At the GGA-PBEsol level, Ga3PSb2 (I-4m2) (at 0.5 GPa) (remark: without LO-TO splitting) shows an ω_max(Γ) of 319 cm-1. According to GGA-PBEsol, Rb2TiBr4Cl2 (I4/mmm) has a static dielectric constant ε_0 of 9.6. At the HISS level, Ti3Zn2Ga (P4/mmm) (-1.5% isotropic strain within the (001) plane) (remark: without LO-TO splitting) shows an ω_max(Γ) of 263 cm-1. At the N12-SX level, PbHfO3 (R3m) (-0.75% isotropic strain within the (0001) plane) shows a computed band gap of 4.33 eV. In the lab, unstrained PbHfO3 (perovskite, Pbam) shows a band gap of 3.4 eV (optical measurement). According to PBEsol+D3(BJ), CdSnZn2Te4 (I-4) has an average volume per atom of 33.2 Å³ per atom. According to DFT-LDA, Rb2Na2SeTe (P4mm) (on the lattice of Cs2Na2SeTe) has a computed band gap of 1.61 eV. According to r²SCAN, La2Ge2Se (R-3m) (strained +1.5% in shear between [0001] and [11-20]) has a DOS within ~0.2 eV of E_F of 0.350 states/eV per atom, an E_strain of 0.809 meV per atom and a shearing stress (τ) of 0.664 GPa. According to r²SCAN, Co2LiSn (Fm-3m) (at the lattice parameters of Co2FeSn) (remark: without LO-TO splitting) has an ω_max(Γ) of 413 cm-1. According to TPSS, CsPbBr3 (I4/mcm) has a computed band gap of 2.07 eV. At the DFT-LDA level, Y6AlSn (P4/mmm) shows a DOS within ~0.2 eV of E_F of 1.281 states/eV per atom. At the SevenNet-l3i5 (machine-learned potential) level, CaMgSe2 (R-3m) shows a G_H of 28.58 GPa, an isotropic Young's modulus in the Voigt–Reuss–Hill (VRH) scheme of 72.86 GPa, an elastic stiffness constant C11 of 89.90 GPa, an elastic stiffness constant C12 of 35.54 GPa, an elastic stiffness constant C13 of 34.16 GPa and an elastic stiffness constant C33 of 98.11 GPa. At the HSE level, YNbO4 (P2_1/c) shows a computed band gap of 3.57 eV. In experiments on YNbO4 (monoclinic fergusonite, C2/c), the band gap is 4.55 eV (powder, UV-vis diffuse reflectance). At the PET-OMAD-S (machine-learned potential) level, LiBiS2 (R-3m) shows a ΔE_f of -0.63 eV per atom. At the r2SCAN+SOC level, Sc6NiRu2Ir3 (C2/m) (under uniaxial strain of +3% in the [010] direction) shows an average volume per atom of 16.5 Å³ per atom. At the MS2 level, WPt2 (Cmcm) shows a DOS within ~0.2 eV of E_F of 0.419 states/eV per atom. According to DFT-LDA, SrPtTeO6 (P312) (-4.5% isotropic strain within the (0001) plane) has an E_strain of 50.51 meV per atom and a mean in-plane stress σ_∥ (positive = tensile) of -13.25 GPa.